Computed values

PBEsol predicts that NbSi2C3 in P3m1 (6 GPa) has a volume of 11.2 Å³/atom.
PET-OMat-S (machine-learned potential) predicts that CsBe2I5 in C2 has a volume of 41.0 Å³/atom.
PBEsol predicts that SiSn in Pm-3m has a volume of 20.6 Å³/atom.
PBEsol gives CsScS2 in R-3m a volume of 24.9 Å³/atom.
r2SCAN predicts that ScPdCu3Ni in R3m ((0001) in-plane biaxial strain of +0.5%) has a volume of 13.3 Å³/atom.
r2SCAN predicts that PdFe4 in C2/m has a volume of 12.6 Å³/atom.
vdW-DF-C09 gives rutile (TiO2) a volume of 10.4 Å³/atom. In the lab, it shows a volume of 10.40 Å³/atom (diffraction).
r2SCAN+D3(BJ) predicts that ZrTi3S8 in R-3m has a volume of 20.6 Å³/atom.
PBEsol predicts that EuSrTi2O6 in I-42m (2 GPa) has a volume of 11.6 Å³/atom.
SOGGA11 gives MgYNi2 in P63/mmc a volume of 18.7 Å³/atom.
SevenNet-l3i5+D3(BJ) (machine-learned potential) predicts that Hf3ZrS8 in R-3m (+2.4% [1-100] uniaxial strain) has a volume of 22.4 Å³/atom.
PBEsol predicts that In5AsSb4 in R3m (+3% biaxial strain in the (0001) plane) has a volume of 34.7 Å³/atom.
r2SCAN+rVV10 predicts that W4SeTe7 in Pm has a volume of 25.2 Å³/atom.
PBEsol predicts that cubic PdSe2 has a volume of 19.4 Å³/atom. When PdSe2 (Pbca) is measured, the volume is 21.20 Å³/atom (diffraction).
PBEsol predicts that Co3Si in P63/mmc (+1.5% [1-100] uniaxial strain) has a volume of 10.2 Å³/atom.
PBEsol predicts that Mn2Ag2AsS6 in C2/m (C2/m-ordered, unlike-pair fraction 56%) has a volume of 18.7 Å³/atom.
rVV10 gives C6H20Cl2N2O10 in C2/c (at 1.5 GPa) a volume of 7.9 Å³/atom. In experiments on C6H20Cl2N2O10 (C2/c) at ambient pressure, the volume is 8.63 Å³/atom (150 K, diffraction).
MS1 gives Nb4AlSn in I422 a volume of 18.4 Å³/atom.
PBEsol predicts that Pd4In3Sn3 in P2/c has a volume of 20.2 Å³/atom.
MS2 predicts that Li2Ge2Te3 in C2/m has a volume of 27.9 Å³/atom.
PET-OMat-S (machine-learned potential) predicts that WMo in Cmm2 ((001) in-plane biaxial strain of +3%) has a volume of 16.5 Å³/atom.
PBEsol gives Ba2Cu2Cd2Te5 in P-1 a volume of 30.2 Å³/atom.
non-SCC DFTB (tight binding) gives SiO2 in Cc a volume of 14.3 Å³/atom. In experiments on it, the volume is 14.74 Å³/atom (diffraction).
PBEsol gives CaPdIn6 in P4/mmm a volume of 24.8 Å³/atom.